Computed values

According to HSEsol, δ′-LiAl3 has a formation energy of -0.10 eV per atom.

At the HSE06+D3 level, Ta4AlC3 in P63/mmc shows a formation energy of -0.73 eV per atom.

According to optB86b-vdW, rhombohedral Bi2Te3 in R-3m has a formation energy of -0.22 eV per atom. Experimentally, it has a formation enthalpy of -79.21 kJ/mol (powder, 298 K, EMF of concentration cells).

At the r2SCAN+D3 level, K2AgIn3Se6 in C2/c shows a formation energy of -0.92 eV per atom.

According to r2SCAN+D3, zircon (ZrSiO4) has a formation energy of -3.46 eV per atom. Measurements on it find a formation enthalpy of -2033.4 kJ/mol (zircon, 298 K).

At the PBE0 level, EuZnGeS4 in Fddd shows a formation energy of -1.09 eV per atom.

At the rev-vdW-DF2 level, 3R-silver indium oxide shows a formation energy of -1.14 eV per atom.

According to r2SCAN+rVV10, pseudo-hollandite TlCr5Se8 has a formation energy of -0.82 eV per atom.

According to r2SCAN+D3, rocksalt gadolinium monoarsenide has a formation energy of -1.77 eV per atom. In the lab, GdAs (Fm-3m) shows a formation enthalpy of -74.4 kcal/mol, or -1.61 eV/atom (NaCl structure).

At the r2SCAN+rVV10 level, chalcopyrite magnesium silicon diphosphide in I-42d shows a formation energy of -0.52 eV per atom.

At the r2SCAN0 level, rocksalt sodium fluoride in Fm-3m shows a formation energy of -3.01 eV per atom. Measurements on NaF (Fm-3m) find a formation enthalpy of -136 kcal/mol (from solid metal and gaseous halogen).

At the OFR2 level, Yb2CdS4 thiospinel shows a formation energy of -1.52 eV per atom.

According to vdW-DF3-opt2, Ba2B10O17 in P-1 has a formation energy of -2.73 eV per atom.

At the r2SCAN+D3 level, NaBa4Sb3O12 in Im-3m shows a formation energy of -2.43 eV per atom.

At the r2SCAN+rVV10 level, brucite Mg(OH)2 in P-3m1 shows a formation energy of -1.91 eV per atom. Experimentally, Mg(OH)2 (P-3m1) has a formation enthalpy of -924.7 kJ/mol (trigonal, 298 K).

According to SCAN, InAlP2 in I-42d has a formation energy of -0.55 eV per atom.